First-principles data

* TiSiC2 (P63mc, hexagonal): PBEsol elastic constant C33 365.8 GPa, elastic constant C44 33.93 GPa, Poisson's ratio (Hill average) 0.331, longitudinal speed of sound in a polycrystal 8.903 km/s, transverse speed of sound in a polycrystal 4.476 km/s, elastic Debye temperature 660.5 K
* 24R-silicon carbide (R3m, rhombohedral): GFN1-xTB (tight binding) mean electron mass 0.60 m_e; vs expt.: SiC (phase not stated): electron mass 0.6 m_e
* orthorhombic zinc germanium nitride: PET-MAD-S 1.6+D3(BJ) (machine-learned potential) energy of formation -0.4 eV/atom
* Li2TaNbO6 (R-3), +2.4% biaxial strain in the (0001) plane, other dimensions held: PBEsol0 theoretical band gap 4.8 eV
* fcc calcium (Fm-3m, cubic), uniaxial strain ε = -2% along [001]: MEAM (force field) energy relative to the unstrained cell 0.565 meV/atom, uniaxial stress, positive in tension -0.200 GPa
* CsCu2Cl3 (Cmcm, orthorhombic): PBEsol hole mass (harmonic mean over directions) 3.079 m_e
* BaMn2As2 (I4/mmm), -1% biaxial strain in the (001) plane: LDA theoretical band gap 0.0 eV; vs expt.: unstrained BaMn2As2 (I4/mmm): band gap 0.86 eV (single crystal, infrared transmission)
* W2SSe3 (P3m1, trigonal), under biaxial strain of +0.75% in the (0001) plane: PBE+D3(BJ) energy relative to the unstrained cell 1.579 meV/atom, mean in-plane stress, positive in tension 1.821 GPa